How well do first-principles methods describe Cs2MnO4 (Pnma)?

Volume: measured: 20.99 Å³/atom (diffraction) | calculated: r2SCAN+U 21.13 Å³/atom